{"compound": "Ca2 Nb2 O7", "space_group": "C2/m", "system": "+1% (001) biaxial strain", "method": "r²SCAN", "atomic volume [Å³/atom]": 16.2, "observed": "unstrained Ca2 Nb2 O7 (Pna21): volume = 12.72 Å³/atom (diffraction)"}
{"compound": "SnSi5", "space_group": "C222", "method": "GFN1-xTB (tight binding)", "atomic volume [Å³/atom]": 23.3}
{"compound": "Hf1 Zn5 Zr4", "space_group": "P4/mmm", "method": "HSE06", "elastic stiffness constant C33 [GPa]": 154.3, "elastic stiffness constant C44 [GPa]": 84.70, "Voigt-Reuss-Hill Poisson ratio ν_VRH": 0.285, "v_L (polycrystal) [km s⁻¹]": 4.892, "transverse elastic wave velocity in the polycrystal [km s⁻¹]": 2.684, "Debye characteristic temperature from elastic data [K]": 337.5}
{"compound": "H1 Na1 Te1", "space_group": "P2_1/m", "method": "BEEF-vdW", "directionally averaged hole effective mass (harmonic mean) [m0]": 0.717, "polycrystalline shear modulus in the Voigt-Reuss-Hill approximation [GPa]": 7.05, "E_VRH [GPa]": 18.31, "Voigt-Reuss-Hill Poisson ratio ν_VRH": 0.298, "v_L (polycrystal) [km s⁻¹]": 2.698}
{"compound": "Co2 Ge3 Ni5 Si1", "space_group": "P3m1", "method": "GGA-PBEsol", "near-Fermi-level density of states (DOS, window half-width ≈ 0.4 eV) [states/eV per atom]": 0.662}
{"compound": "Hg1 I1", "space_group": "I4/mmm", "system": "-3% (001) biaxial strain", "method": "mBJ", "calculated band gap [eV]": 1.94, "observed": "Hg1 I1 (I4/mmm): band gap = 2.37 eV (at 300 K, by optical absorption, on a single crystal)"}
{"compound": "Ag1 In4 Li1 Pb2 Sr2", "space_group": "Amm2", "method": "HSE03", "calculated band gap [eV]": 0.00}
{"compound": "Au4 Pt3", "space_group": "Imm2", "method": "r²SCAN", "near-Fermi-level density of states (DOS, window half-width ≈ 0.2 eV) [states/eV per atom]": 0.682}
{"compound": "H1 O1 Sc1 Se1", "space_group": "P2_1/m", "system": "same cell size and shape as LuHOSe", "method": "r²SCAN", "bulk elastic modulus [GPa]": 48}
{"compound": "Ga1 Sb5 Te9", "space_group": "P3m1", "method": "r²SCAN+D3(BJ)", "ρ_calc [g/cm³]": 6.377, "mean nearest-neighbour distance [Å]": 2.985, "a [Å]": 4.233, "length of lattice vector c [Å]": 30.65, "mean distance d_avg of the 6 nearest atoms from the Ga site [Å]": 2.914}
{"compound": "Al4 As4 S1 Zn1", "space_group": "R3m", "method": "LDA", "directionally averaged hole effective mass (harmonic mean) [m0]": 0.286}
{"compound": "Al2 C2 Ta1", "space_group": "Imm2", "method": "HSE06", "remark": "doubtful: it includes the strain energy of another functional's geometry", "relative energy vs. C2/c ordering [meV atom⁻¹]": 17.82}